Simulation summary

tetragonal lanthanum oxyfluoride by HSE => formation energy -3.92 eV per atom; vs measured: LaOF (R-3m): formation enthalpy = -1211 kJ/mol (powder, 298 K, oxide melt drop solution calorimetry)
Gd2Pd4InSn (P4/mmm) by GGA-PBE => formation energy -0.80 eV per atom
LiCoCrO4 (P41) by r²SCAN => formation energy -1.92 eV per atom
WIrB (Pnma) by GGA-PBE => formation energy -0.24 eV per atom
WAc2LuO6 (P21/c) by r2SCAN+U => formation energy -3.30 eV per atom
hollandite Cr4KO8 by r2SCAN+rVV10 => formation energy -2.33 eV per atom
LuOCl (lutetium oxychloride) (Pmmn) by r²SCAN => formation energy -3.33 eV per atom; vs measured: LuOCl (R-3m): formation enthalpy = -987.3 kJ/mol (solution calorimetry in 1.000 N HCl)
LaP5 (lanthanum pentaphosphide) (P21/m) by r²SCAN => formation energy -0.69 eV per atom
fluorite-type Sn2Pt (Fm-3m) by GGA-PBE => formation energy -0.44 eV per atom
La3Br2 (P-3m1) by r2SCAN+rVV10 => formation energy -1.13 eV per atom
RbSm5Te8 (C2/m) by GGA-PBE => formation energy -1.41 eV per atom
Ce2SbH3 (P-3m1) by r²SCAN => formation energy -0.87 eV per atom
RbTlS (F-43m) by r2SCAN+rVV10 => formation energy -0.73 eV per atom
RbSiI3 (R3m) by r2SCAN+rVV10 => formation energy -0.74 eV per atom
MgLa2Sb2 (P4/mbm) by r²SCAN => formation energy -1.10 eV per atom
KF (Fm-3m), no spin by r2SCAN+rVV10 => formation energy -2.97 eV per atom; vs measured: KF (Fm-3m): formation enthalpy = -567 kJ/mol, or -2.94 eV/atom (298.15 K, National Bureau of Standards evaluated thermochemical data)
ZrC (zirconium carbide) (P63/mmc) by GGA-PBE => formation energy -0.31 eV per atom; vs measured: ZrC (Fm-3m): formation enthalpy = -201.1 kJ/mol (298 K)
Ag2CsI2Cl (P4/mmm) by r2SCAN+rVV10 => formation energy -0.86 eV per atom
Sr2AsI (R-3m) by HSEsol => formation energy -1.63 eV per atom
Ca3SbBr6 (P-3m1) by r2SCAN+rVV10 => formation energy -2.06 eV per atom
Pt2Bi (Fd-3m) by r²SCAN => formation energy 0.01 eV per atom
SnCuY (P63mc) by GGA-PBE => formation energy -0.62 eV per atom
Co3O(PO4)2(OH) (P1) by r2SCAN+U => formation energy -1.71 eV per atom
LuMnO3 (Pnma) by r2SCAN+U => formation energy -3.00 eV per atom